{"compound": "tetragonal Bi₂Te", "space_group": "P4/nmm", "method": "PBE+D3(BJ)", "cell volume per atom [Å³/atom]": 30.0}
{"compound": "monoclinic Au₂P₃", "space_group": "C2/m", "system": "-0.8% [010] uniaxial strain", "method": "PET-MAD-S 1.6 (machine-learned potential)", "cell volume per atom [Å³/atom]": 19.1, "measured": "unstrained Au2P3 (C2/m): volume 18.77 Å³/atom (diffraction)"}
{"compound": "CdHgZn3Se5", "space_group": "Imm2", "method": "PET-MAD-S 1.6 (machine-learned potential)", "cell volume per atom [Å³/atom]": 25.2}
{"compound": "1T-CoTe₂", "method": "rev-vdW-DF2", "cell volume per atom [Å³/atom]": 22.3, "measured": "CoTe2 (Pnnm): volume 21.60 Å³/atom (diffraction)"}
{"compound": "tetragonal CoPtAl₂", "space_group": "P4/mmm", "method": "DFT (PBE)", "cell volume per atom [Å³/atom]": 13.3}
{"compound": "trigonal TiCrMo₂N₄", "space_group": "P3m1", "system": "pressurized to 2.5 GPa", "method": "DFT (PBEsol)", "cell volume per atom [Å³/atom]": 9.2}
{"compound": "trigonal InGaSeTe", "space_group": "P3m1", "method": "PBE+D3(BJ)", "cell volume per atom [Å³/atom]": 29.6}
{"compound": "cubic Ge₅C₃", "space_group": "P4̄3m", "method": "GFN1-xTB (tight binding)", "cell volume per atom [Å³/atom]": 15.3}
{"compound": "monoclinic PbSn₉", "space_group": "C2", "method": "PET-OMat-S (machine-learned potential)", "cell volume per atom [Å³/atom]": 29.0}
{"compound": "InB7N4P4", "space_group": "Pmm2", "method": "PET-MAD-S 1.6+D3(BJ) (machine-learned potential)", "cell volume per atom [Å³/atom]": 12.8}
{"compound": "trigonal Zn₈S₇Se", "space_group": "P3m1", "system": "+0.75% isotropic strain within the (0001) plane", "method": "MACE-MPA-0 (machine-learned potential)", "cell volume per atom [Å³/atom]": 20.9}
{"compound": "trigonal SnSi₅", "space_group": "P3m1", "system": "+1% isotropic strain within the (0001) plane", "method": "PET-MAD-S 1.6 (machine-learned potential)", "cell volume per atom [Å³/atom]": 22.7}
{"compound": "cubic CsMoIn₂F₆", "space_group": "Fm3̄m", "method": "DFT (r2SCAN)", "cell volume per atom [Å³/atom]": 21.8}
{"compound": "monoclinic PdNi₃Ge₂Si₂", "space_group": "Pm", "system": "+3% [001] uniaxial strain", "method": "MACE-MPA-0 (machine-learned potential)", "cell volume per atom [Å³/atom]": 13.6}
{"compound": "Ag5In4Sn", "space_group": "Cm", "system": "+1% biaxial strain in the (010) plane", "method": "PET-MAD-S 1.6 (machine-learned potential)", "cell volume per atom [Å³/atom]": 21.6}
{"compound": "monoclinic Hf₃Zr₃Ti₂O₁₆", "space_group": "C2", "method": "DFT (PBE)", "cell volume per atom [Å³/atom]": 11.2}